crystal  space group  case  experimental value  theory  remark  largest single-site spin moment (m_max) [Bohr magnetons]
CoNaF4  Cmmm  -  -  HSEsol  -  3.287
MnPS3  C2/m  +0.75% uniaxial deformation along [010]  unstrained MnPS3 (C2/m): ordered moment = 4.43 μB (for Mn, by neutron diffraction)  PBE0  doubtful: the result may have an error that comes from the set-up or the analysis  4.426
InGdBa3S6  R-3c  -  -  PBE+U  -  6.870
ZrCo3B2  R-3m  -  -  GGA-PBE  -  0.000
NiCdCl4  C2/m  +2.4% uniaxial deformation along [010]  -  PBE0  -  1.708
RbKFe2F6  P4/mmm  -  -  r²SCAN  -  3.670
PtCr3B2C  Cmcm  -  -  GGA-PBE  -  0.900
Cr3AgN  P-4m2  -  -  HSE03  -  2.717
FeCuCs2F6  P-3m1  -  -  PBE+U  -  4.330
NbFePb2O6  P4/mmm  +1.5% biaxial strain in (100), no Poisson relaxation  unstrained PbFe0.5Nb0.5O3 (alloy, rhombohedral perovskite, R3): ordered moment = 2.55 μB (polycrystal, for Fe, 4.2 K, neutron diffraction)  PBE+U  -  4.172
ScFeLa2O6  P4/mmm  at 10 GPa  -  HSE  doubtful  2.554
NiCrSe2  P-3m1  +1.6% strain along [1-100], no Poisson relaxation  -  HSEsol  -  3.224